{"formula": "hexagonal ReSnS4", "sg": "P-6m2, No. 187", "xc": "DFT-LDA", "density of states within about 0.2 eV of the Fermi energy [states/eV per atom]": 0.373}
{"formula": "monoclinic Ni3IrGe2Si2", "sg": "Pm, No. 6", "case": "+1% biaxial strain in the (001) plane", "xc": "r2SCAN+rVV10", "density of states within about 0.2 eV of the Fermi energy [states/eV per atom]": 0.277}
{"formula": "CuInO2", "sg": "R3m", "case": "at 1.5 GPa", "xc": "LDA+U", "density of states within about 0.2 eV of the Fermi energy [states/eV per atom]": 0.298, "mean magnitude of the group velocity on the Fermi surface [10⁵ m/s]": 1.869}
{"formula": "tetragonal PtRuMn6O2", "sg": "P4/mmm, No. 123", "xc": "DFT (PBEsol)", "density of states within about 0.2 eV of the Fermi energy [states/eV per atom]": 0.957, "spin polarization around the Fermi energy [%]": 19.61, "largest atomic spin magnetic moment [μB]": 3.215}
{"formula": "cubic NiFe2Si", "sg": "F-43m, No. 216", "case": "at 5 GPa", "xc": "MS2", "density of states within about 0.2 eV of the Fermi energy [states/eV per atom]": 0.530, "mean magnitude of the group velocity on the Fermi surface [10⁵ m/s]": 4.375, "spin polarization around the Fermi energy [%]": -24.66, "largest atomic spin magnetic moment [μB]": 2.613}
{"formula": "B1 silicon carbide", "xc": "RPBE", "density of states within about 0.2 eV of the Fermi energy [states/eV per atom]": 0.158, "mean magnitude of the group velocity on the Fermi surface [10⁵ m/s]": 5.070}
{"formula": "diamond cubic lead", "xc": "rev-vdW-DF2", "density of states within about 0.2 eV of the Fermi energy [states/eV per atom]": 0.296, "mean magnitude of the group velocity on the Fermi surface [10⁵ m/s]": 7.786}
{"formula": "monoclinic MoNbTa2C4", "sg": "C2/m, No. 12", "case": "-0.75% biaxial strain in the (100) plane", "xc": "TPSS", "density of states within about 0.2 eV of the Fermi energy [states/eV per atom]": 0.317}
{"formula": "bcc iron", "sg": "Im-3m, No. 229", "xc": "DFT (PBEsol)", "density of states within about 0.2 eV of the Fermi energy [states/eV per atom]": 0.949, "mean magnitude of the group velocity on the Fermi surface [10⁵ m/s]": 4.164, "spin polarization around the Fermi energy [%]": 44.46, "polycrystalline shear modulus in the Voigt-Reuss-Hill approximation [GPa]": 104.2, "polycrystalline Young's modulus (Hill) [GPa]": 270.9, "c11 [GPa]": 328.5, "expt.": "shear modulus = 82.19 GPa (single crystal, resonant ultrasound at room temperature), Young's modulus = 211.9 GPa (single crystal, resonant ultrasound at room temperature), C11 = 234 GPa (bcc, single crystal, 298 K)"}
{"formula": "ZrN", "sg": "P63/mmc", "case": "on the lattice of NbN", "xc": "PW91", "density of states within about 0.2 eV of the Fermi energy [states/eV per atom]": 0.312, "mean magnitude of the group velocity on the Fermi surface [10⁵ m/s]": 5.078}
{"formula": "orthorhombic Al2Ni2CoTi", "sg": "Amm2, No. 38", "xc": "DFT (r2SCAN)", "density of states within about 0.2 eV of the Fermi energy [states/eV per atom]": 0.627}
{"formula": "CdHgTe2", "sg": "P4/mmm", "case": "-0.75% uniaxial strain along [001]", "xc": "DFT (r2SCAN)", "density of states within about 0.2 eV of the Fermi energy [states/eV per atom]": 0.405}
{"formula": "orthorhombic PdPtSi2", "sg": "Pmn21, No. 31", "xc": "revPBE", "density of states within about 0.2 eV of the Fermi energy [states/eV per atom]": 0.251}
{"formula": "CsBiO3", "sg": "Pm-3m", "case": "-2.4% uniaxial strain along [001], other dimensions held", "xc": "DFT (PBEsol)", "remark": "doubtful", "density of states within about 0.2 eV of the Fermi energy [states/eV per atom]": 0.580}
{"formula": "tetragonal tungsten digermanide", "sg": "I4/mmm, No. 139", "xc": "DFT (PBE)", "density of states within about 0.2 eV of the Fermi energy [states/eV per atom]": 0.312, "mean magnitude of the group velocity on the Fermi surface [10⁵ m/s]": 4.650}
{"formula": "cubic PbGe", "sg": "F-43m, No. 216", "xc": "LAK", "density of states within about 0.2 eV of the Fermi energy [states/eV per atom]": 0.168, "mean magnitude of the group velocity on the Fermi surface [10⁵ m/s]": 7.470}
{"formula": "orthorhombic NbSi2C2Sn", "sg": "Imm2, No. 44", "case": "at 3 GPa", "xc": "DFT (PBEsol)", "density of states within about 0.2 eV of the Fermi energy [states/eV per atom]": 0.453}
{"formula": "Ag2CuAl", "sg": "P3m1", "case": "+0.8% uniaxial strain along [11-20]", "xc": "PBE+D3", "density of states within about 0.2 eV of the Fermi energy [states/eV per atom]": 0.201}
{"formula": "monoclinic CrNb2Se4", "sg": "C2/m, No. 12", "case": "+2% uniaxial strain along [100]", "xc": "DFT (PBE)", "remark": "doubtful", "density of states within about 0.2 eV of the Fermi energy [states/eV per atom]": 0.847}
{"formula": "cubic Ta2SrBaO6", "sg": "Fm-3m, No. 225", "xc": "rSCAN", "density of states within about 0.2 eV of the Fermi energy [states/eV per atom]": 0.226}
{"formula": "monoclinic Mo4WAs4P", "sg": "Cm, No. 8", "case": "+0.8% biaxial strain in the (001) plane", "xc": "DFT (PBE)", "density of states within about 0.2 eV of the Fermi energy [states/eV per atom]": 0.450}
{"formula": "khatyrkite (CuAl2)", "xc": "DFT (r2SCAN)", "density of states within about 0.2 eV of the Fermi energy [states/eV per atom]": 0.324}
{"formula": "orthorhombic WZrC2", "sg": "Pmm2, No. 25", "case": "-1% uniaxial strain along [001]", "xc": "SCAN", "density of states within about 0.2 eV of the Fermi energy [states/eV per atom]": 0.683, "mean magnitude of the group velocity on the Fermi surface [10⁵ m/s]": 3.100}
{"formula": "CrAsO4", "sg": "I-4", "xc": "DFT (PBE)", "density of states within about 0.2 eV of the Fermi energy [states/eV per atom]": 0.668, "spin polarization around the Fermi energy [%]": 100, "largest atomic spin magnetic moment [μB]": 2.252}